Simulation summary

UOs2 [Fd-3m] was studied in r2SCAN meta-GGA, where its average volume per atom equals 17.7 Å^3/atom. Measurements on it find a volume of 17.68 Å³/atom (diffraction).